DFT results

At the PBEsol level, paraelectric LiNbO3 (R-3c) shows a lattice constant a of 5.177 Å, a lattice constant c of 13.64 Å, a density of 4.654 g/cm³ and a mean distance to the nearest neighbour of 1.967 Å. Experimentally, it has a = 5.138, c = 13.499 Å (diffraction). Experimentally, LiNbO3 (R3c) has a density of 4.7 g/cm³ (single crystal, Li-deficient).